{"formula": "CaAg2SnSe4", "sg": "I-42m", "xc": "hybrid DFT (HSE06)", "volume [Å³ per atom]": 29.6}
{"formula": "CaAl₂ZrO₆", "sg": "R3", "xc": "GAM", "mean electron mass [electron masses]": 2.36}
{"formula": "Cs₂NaFeF₆", "sg": "Fm-3m", "xc": "r2SCAN+SOC", "net moment [μB per atom]": 0.50}
{"formula": "Sc7Ge2Te2", "sg": "Imm2", "xc": "PET-MAD-S 1.6 (machine-learned potential)", "remark": "without LO-TO splitting", "top optical phonon [cm⁻¹]": 260}
{"formula": "Cu3AgTiTe4", "sg": "I222", "xc": "hybrid DFT (HSE06)", "calculated band gap [eV]": 1.53}
{"formula": "TiRu", "sg": "Pm-3m", "case": "lattice parameters set to TiCo values", "xc": "DFT-PBEsol", "calculated band gap [eV]": 0.00, "expt.": "unstrained TiRu (B2, Pm-3m): band gap = 0 eV (a metal, no gap)"}
{"formula": "Pu2O2S", "sg": "P-3m1", "case": "+2.4% uniaxial strain along [0001]", "xc": "HSE12s", "largest spin moment on one atom [μB]": 4.452, "energy relative to the unstrained cell [meV/atom]": 4.639, "uniaxial stress, positive in tension [GPa]": 3.329}
{"formula": "AlMo", "sg": "C2/m", "xc": "r2SCAN+SOC", "density of states within about 0.2 eV of the Fermi level [states/eV per atom]": 0.577}
{"formula": "monoclinic Y2O3", "sg": "C2/m", "case": "at 10 GPa", "xc": "DFT (r2SCAN)", "onset of strong absorption (10 per μm) [eV]": 5.633, "reflectance at 589 nm [%]": 11.93, "refractive index at 589 nm": 2.055, "extinction coefficient at 589 nm": 0.000, "refractive index at 193 nm": 2.673, "extinction coefficient at 193 nm": 0.492, "expt.": "Y2O3 (B-type, C2/m) at ambient pressure: refractive index = 1.97 (at 589 nm, only one index listed)"}
{"formula": "Sr4Pd8Bi3Sb", "sg": "Fmm2", "case": "+3% biaxial strain in the (010) plane", "xc": "HSEsol", "density of states within about 0.4 eV of the Fermi level [states/eV per atom]": 0.303, "energy relative to the unstrained cell [meV/atom]": 13.67, "mean in-plane stress, positive in tension [GPa]": 2.969}
{"formula": "Ru₃Al₂Si", "sg": "Cmmm", "case": "biaxially strained by +3% in the (100) plane", "xc": "DFT-PBEsol", "density of states within about 0.2 eV of the Fermi level [states/eV per atom]": 0.615, "energy relative to the unstrained cell [meV/atom]": 28.94, "mean in-plane stress, positive in tension [GPa]": 11.67}
{"formula": "Sn₄SeS₃", "sg": "Pm", "case": "biaxially strained by -3.6% in the (010) plane", "xc": "N12", "calculated band gap [eV]": 0.51, "expt.": "SnS0.75Se0.25 (alloy, orthorhombic, Pnma): smallest direct gap = 1.2 eV (film, UV-Vis transmission)"}
{"formula": "UCo₂Ni₂In", "sg": "P-4m2", "xc": "hybrid DFT (HSE06)", "calculated band gap [eV]": 0.00}
{"formula": "Fe₂Ni₅Zn", "sg": "I4/mmm", "xc": "DFT-PBEsol", "lattice constant a [Å]": 3.518, "lattice constant c [Å]": 14.00, "density [g/cm³]": 9.021, "mean distance to the nearest neighbour [Å]": 2.454}
{"formula": "Sn₂H₇N₃O₂", "sg": "P-1", "xc": "HSE06+D3(BJ)", "energy of formation [eV per atom]": -0.03}
{"formula": "VFe3", "sg": "Pm-3m", "xc": "DFT (r2SCAN)", "remark": "doubtful", "density of states within about 0.2 eV of the Fermi level [states/eV per atom]": 0.965, "mean Fermi velocity [10⁵ m/s]": 2.228, "spin polarisation near the Fermi level [%]": -93.04, "largest spin moment on one atom [μB]": 2.377}
{"formula": "Ag₆ZnGa", "sg": "P-6m2", "xc": "RPA@r2SCAN", "energy of formation [eV per atom]": -0.03}
{"formula": "NiPt₃Te₄", "sg": "Fmmm", "case": "biaxially strained by +2% in the (001) plane", "xc": "WC", "density of states within about 0.2 eV of the Fermi level [states/eV per atom]": 0.252}
{"formula": "Mn4GaGe3", "sg": "R3", "xc": "DFT-PBEsol", "volume [Å³ per atom]": 12.8}
{"formula": "RhCo₃Ni₂Ga₆", "sg": "I4/mmm", "xc": "DFT (LDA)", "remark": "doubtful", "net moment [μB per atom]": 0.02}
{"formula": "HfZr₂Zn₃", "sg": "I4/mmm", "case": "I4/mmm-type order, 67% pairs of dissimilar atoms", "xc": "DFT (r2SCAN)", "volume [Å³ per atom]": 18.1}
{"formula": "PoCl₂", "sg": "P4/mmm", "case": "initial structure: P4/mmm", "xc": "hybrid DFT (HSE06)", "volume [Å³ per atom]": 27.5, "expt.": "PoCl2 (Pmmm): volume = 23.77 Å³/atom (diffraction)"}
{"formula": "MoIrNi", "sg": "P2₁/m", "case": "biaxially strained by -1.5% in the (001) plane", "xc": "DFT (r2SCAN)", "longest distance from Ni to its first shell of neighbours [Å]": 2.828, "strain normal to the (001) plane [%]": 1.581}
{"formula": "Ir₈Ni", "sg": "I4/mmm", "xc": "PET-OMat-S (machine-learned potential)", "elastic constant C44 [GPa]": 216.3, "Poisson's ratio (Hill average)": 0.256, "longitudinal speed of sound in a polycrystal [km/s]": 5.197, "transverse speed of sound in a polycrystal [km/s]": 2.978, "elastic Debye temperature [K]": 406.9}